First-principles data

formula & symmetry & case & expt. & theory & remark & result \\
\hline
CuTi$_2$Te$_4$ & I4$_1$/amd, no. 141 & In substituting for Cu (InCu), substituted fraction x = 1/4 & - & PBEsol & - & ΔE$_{sub}$ 0.33 eV \\
Ca$_5$Mg$_4$Y (1 1 0) & P4/mmm, no. 123 & 8.2-Å-thick slab & - & PBEsol & - & workfunction 3.10 eV \\
Co$_3$PtNi$_2$ & I4$_1$/amd, no. 141 & - & - & PBEsol & - & net spin moment 1.14 μ_B/atom \\
Ta$_5$Sn (0 1 0) & Cmmm, no. 65 & 6.8-Å-thick slab & - & r²SCAN & - & density of states N(E) averaged over approximately E$_F$ ± 0.2 eV 1.437 states/eV per atom \\
SrHfO3 & R-3c & Sb substituting for Hf, 1 in 6 & - & r²SCAN & - & unit cell dimension a 5.819 Å; c-axis length 14.12 Å; average distance from the impurity site to the 6 nearest atoms 2.120 Å; change in cell volume per atom 0.776 % \\
Ba$_4$Au$_2$AsP & P2/m, no. 10 & Si substituting for P (SiP), substituted fraction x = 1/4 & - & r²SCAN & - & ΔE$_{sub}$ 2.77 eV \\
zinc-blende FeN & - & - & volume = 9.99 Å³/atom (diffraction) & TM & - & V/N 9.3 Å^3/atom \\
V2Ir3Zn & P4/mmm & neutral Zn-on-V antisite, 24-atom cell & - & r²SCAN & - & density of states N(E) averaged over approximately E$_F$ ± 0.4 eV 0.679 states/eV per atom \\
CdI2 & P-3m1 & sheet, 1 layer & - & TASK & - & electron affinity (EA) 3.16 eV \\
Mo3Pd2N & P4132 & - & - & r²SCAN & - & formation enthalpy -0.24 eV/atom \\
Mn2YGeSi & - & (100)-oriented slab, ca. 8 Å thick, outermost manganese exchanged for rhenium & - & HSE03 & - & workfunction 4.39 eV \\
V$_8$Ir (1 0 0) & I4/mmm, no. 139 & 4.4-Å-thick slab & - & HSE06 & doubtful: it includes the strain energy of another functional's geometry & E$_{surf}$ 3.40 J/m2 \\
Zr$_2$Ti$_2$CrN$_5$ & I4/mmm, no. 139 & - & - & PBEsol & - & V/N 10.3 Å^3/atom \\
SrAuF4 & I4/mcm & neutral Sr vacancy, 24-atom cell, from the pure elements & - & r²SCAN & doubtful & E$_f$ 8.70 eV \\
In2BiTe & Cmcm & (010) surface, 8.9 Å film & - & r²SCAN & - & E$_{surf}$ 0.30 J/m2 \\
U2MoWN8 & I4/mmm & - & - & PBEsol & doubtful: the cell and its end members may not have kept one structure & alloy formation enthalpy from the P4/mmm parent compounds UWN$_4$ and UMoN$_4$ -0.928 meV per atom \\
YAuO$_2$ (10$\bar{1}$0) & R$\bar{3}$m, no. 166 & 10.2-Å-thick slab & - & r2SCAN+D3(BJ) & - & E$_{surf}$ 2.08 J/m2 \\
In$_7$P$_5$As$_2$ & I$\bar{4}$m2, no. 119 & - & - & HSE06 & - & calculated widest gap in the density of states around E$_F$ 1.048 eV; calculated energy separation between the highest filled and lowest empty states 1.048 eV \\
MgCd$_2$STe$_2$ (0 1 0) & Cm, no. 8 & 6.6-Å-thick slab & - & PBEsol+D3(BJ) & - & ionization potential (IP) 5.52 eV \\
Mg8Bi & I4/mmm & - & - & PBEsol & - & density of states N(E) averaged over approximately E$_F$ ± 0.2 eV 0.407 states/eV per atom; G$_{Hill}$ 17.95 GPa; E$_{VRH}$ 46.69 GPa; C11 61.74 GPa; C12 29.09 GPa; C13 28.14 GPa \\
ZrTiGeSi$_3$ (1 0 0) & C2, no. 5 & 4.3-Å-thick slab & - & LDA & - & workfunction 4.23 eV \\
ScFeGe & P4/nmm & Pt substituting for Fe, 1 in 8 & - & HSE12 & - & density of states N(E) averaged over approximately E$_F$ ± 0.4 eV 0.272 states/eV per atom; electron spin polarization in an energy window around E$_F$ -39.68 %; total magnetic moment per cell 20.39 μB; largest single-site spin moment (m$_{max}$) 3.116 μB \\
Sc3Sb2Te & P63/mmc & - & - & HSE06 & - & density of states N(E) averaged over approximately E$_F$ ± 0.4 eV 0.325 states/eV per atom \\
Ba$_3$Ti$_2$O$_6$ & I4/mmm, no. 139 & Sn substituting for Ti (SnTi), substituted fraction x = 1/6 & - & r2SCAN+SOC & doubtful: the average over energy may be far from the value at the Fermi level itself, and can even change the other way & density of states N(E) averaged over approximately E$_F$ ± 0.4 eV 0.340 states/eV per atom \\
ordered MoGe$_{0.5}$Si$_{1.5}$ (1 1 0) & P4mm, no. 99 & 9.1-Å-thick slab & - & r2SCAN+rVV10 & - & density of states N(E) averaged over approximately E$_F$ ± 0.2 eV 0.403 states/eV per atom \\
RbAgH2Br4 & I222 & (010) surface, 4.0 Å film & - & r2SCAN+D3(BJ)-ATM & - & ionization potential (IP) 6.26 eV \\
cristobalite-like GeSe2 & I-42d & - & GeSe2 (amorphous): optical gap = 2.24 eV (298 K, approximate) & HSE06 & - & calculated widest gap in the density of states around E$_F$ 2.314 eV; calculated energy separation between the highest filled and lowest empty states 2.314 eV \\
Mg2BrI3 & Pm & sheet, 3 layers & - & r2SCAN+D3(BJ) & - & ionization potential (IP) 6.65 eV \\
Sc$_2$C & P$\bar{3}$m1, no. 164 & Ti substituting for Sc (TiSc), substituted fraction x = 1/18 & - & r²SCAN & - & ΔE$_{sub}$ 0.09 eV \\
Au$_3$Ag$_2$CuIn$_2$ (0 1 0) & Cm, no. 8 & 4.5-Å-thick slab & - & HSE06 & - & calculated E$_g$ 0.00 eV \\
LaNiCuSi$_2$ (1 0 0) & I$\bar{4}$m2, no. 119 & 8.2-Å-thick slab & - & AM05 & - & density of states N(E) averaged over approximately E$_F$ ± 0.2 eV 0.750 states/eV per atom \\
FrLuS$_2$ & - & (11$\bar{2}$0) surface slab, ~8 Å thick, indexed on the ordered crystal's axes, outermost Fr replaced by Rb & - & HISS & - & ionization potential (IP) 5.29 eV \\